First-principles data

[DFT-PBE] CaF2 (Pmc21), (010) surface, 16.7 Å film: CBM depth below vacuum = 2.17 eV
[r2SCAN+D3(BJ)] trigonal Sn2S2SeTe (P3m1), neutral Sn-site vacancy (next to 3 S and 3 Se), periodic cell with 24 atoms: mean radial displacement of the defect's first coordination shell (positive outward) = -0.031 Å, largest atomic shift in the host crystal = 1.720 Å
[PBE+D4] orthorhombic Cd3ZnS2Te2 (Cmm2), neutral Cd-site vacancy (site 1 of 2), relative to the pure elements, supercell of 32 atoms (remark: doubtful: it includes the strain energy of another functional's geometry): formation energy E_f = 2.49 eV
[DFT-PBEsol] orthorhombic YCu2 (Imma): length of lattice vector a = 4.236 Å, length of lattice vector b = 6.725 Å, cell parameter along the c axis = 7.215 Å; vs observed: a = 4.308, b = 6.891, c = 7.303 Å (diffraction, on the paper's own axes)
[hybrid DFT (HSE06)] tetragonal V2AlO4 (I41/amd), neutral Al on the vanadium site, periodic cell with 28 atoms: total spin magnetic moment of the cell = 2 μ_B, maximum local spin moment = 2.161 μ_B
[DFT-PBE] tetragonal Ti2PdZn (110) surface (P4mm), film 9.0 angstroms in thickness: near-Fermi-level density of states (DOS, window half-width ≈ 0.2 eV) = 0.802 states/eV per atom
[DFT-PBE] C15 YIr2 (Fd-3m), neutral Y-site vacancy, 24-atom host supercell, Y-rich regime (remark: doubtful: it includes the strain energy of another functional's geometry): formation energy E_f = 3.78 eV
[MACE-MPA-0 (machine-learned potential)] cubic EuB6 (Pm-3m), Na at the Eu position, 1 out of 4: substitution energy E_sub = 2.49 eV